Simulation summary

At the r2SCAN+D3(BJ) level, CH3F2NOS (space group P-1) ((100) plane strained biaxially by +2%) shows a theoretical lowest direct band-gap energy E_dir of 5.718 eV.

At the DFT-LDA level, bismuth oxyselenide (Bi2O2Se) (space group I4/mmm) shows an atomic volume of 18.1 Å3/atom. In experiments on Bi2O2Se (I4/mmm), the volume is 18.49 Å³/atom (diffraction).

At the PET-OMAD-S (machine-learned potential) level, Ge1 Se2 Sn1 (space group P4/mmm) shows a formation energy per atom of -0.31 eV per atom.

According to mBEEF, Zr5Mn4Ru (space group P4/mmm) (on the lattice of Nb5Mn4Ru) has a maximum atom-resolved spin moment of 0.674 μB.

At the rMS-RPBEl level, infinite-layer SrCuO2 (space group P4/mmm) (-0.75% uniaxial strain along [001]) shows an atomic volume of 13.7 Å3/atom.

According to GGA-PBEsol, Ba1 Mn2 N1 P1 (space group Cmcm) (remark: not the ground state) has a magnetic moment of 0.50 μB per atom.

According to r2SCAN+rVV10+SOC, Au8 Ge1 (space group I4/mmm) has an atomic volume of 17.2 Å3/atom.

At the SevenNet-0+D3(BJ) (machine-learned potential) level, C6H4BClF3AsO2 (space group C2/c) (remark: without LO-TO splitting) shows an ω_max(Γ) of 3516 cm⁻¹.

At the GGA-PBEsol level, Ca6 Ir1 O1 (space group P-31m) (remark: doubtful: the average over energy may be far from the value at the Fermi level itself, and can even change the other way) shows an electronic DOS in a window of about ±0.2 eV centered on the Fermi energy of 0.642 states/eV per atom.

According to HSE, Cu1 Ga2 Hf1 (space group Cmcm) (8 GPa) has an electronic DOS in a window of about ±0.2 eV centered on the Fermi energy of 0.339 states/eV per atom.

At the GGA-PBEsol level, O1 Sn2 (space group P42/mnm) shows an atomic volume of 20.5 Å3/atom.

At the r2SCAN-L level, Ge2 S1 Sn1 Te2 (space group P-3m1) (1 GPa) (remark: doubtful) shows an electronic DOS in a window of about ±0.2 eV centered on the Fermi energy of 0.035 states/eV per atom.

According to DFT-LDA, Ge2 Se1 Sn2 Te3 (space group Cm) has a theoretical band gap of 0.37 eV.

According to PET-OMAD-S (machine-learned potential), ilmenite-type MgGeO3 (space group R-3) (-1% uniaxial strain along [1-100]) has an atomic volume of 9.7 Å3/atom. In the lab, unstrained MgGeO3 (R-3) shows a volume of 9.67 Å³/atom (diffraction).

At the SevenNet-l3i5 (machine-learned potential) level, Cr5 Mn1 (space group Cmmm) shows an isotropic shear modulus μ (Hill approximation) of 77.15 GPa, a Hill-averaged Young's modulus of 207.3 GPa, a Poisson's ratio (Voigt–Reuss–Hill average) of 0.343, a polycrystalline longitudinal elastic wave velocity vl of 6.513 km/s, a polycrystalline transverse sound velocity of 3.182 km/s and an elastic Debye temperature θD of 472.3 K.

At the GGA-PBEsol level, Al4 B1 In1 N6 (space group Cm) shows a theoretical lowest direct band-gap energy E_dir of 2.383 eV.

According to GGA-PBEsol, As1 Hf6 Mn1 P1 (space group P-6) (AFM, alternating (0001) planes) has an electronic DOS in a window of about ±0.4 eV centered on the Fermi energy of 0.827 states/eV per atom.

According to r²SCAN, Cd1 Mn1 Se2 (space group Cm) ((001) plane strained biaxially by -1.6%) has a magnetic moment of 0.00 μB per atom.

At the PBEsol+SOC level, tetragonal triuranium silicide shows an electronic DOS in a window of about ±0.2 eV centered on the Fermi energy of 2.203 states/eV per atom and a total-energy difference E − E_Pm-3m of -32.11 meV atom⁻¹.

At the r²SCAN level, Bi2 Hg1 Sn1 (space group P42/mmc) (remark: doubtful) shows an energy relative to the Fm-3m ordering of 4.218 meV atom⁻¹.

At the r²SCAN level, beta-Mn-type Mo3Al2C (+1.6% uniaxial strain parallel to [111]) shows an atomic volume of 13.5 Å3/atom.

According to GGA-PBEsol, BaVO3 (space group Pm-3m) (remark: doubtful) has a maximum atom-resolved spin moment of 0.281 μB.

According to GGA-PBEsol, Mn1 Pd8 (space group I4/mmm) (AFM, alternating (001) planes) has a crystal density of 11.60 g/cm^3 and an average nearest-neighbor distance ⟨dNN⟩ of 2.701 Å.

According to HSE06+D3, C16H4Cl4N4 (space group P-1) has a theoretical band gap of 2.37 eV.